DFT results

r2SCAN+U gives Fe2CdOCl6 (R-3) a volume of 28.6 Å³/atom. r2SCAN+rVV10 gives NbSe2Br2 (C2/m) a volume of 25.8 Å³/atom. Experiment gives it a volume of 25.58 Å³/atom (293 K, diffraction).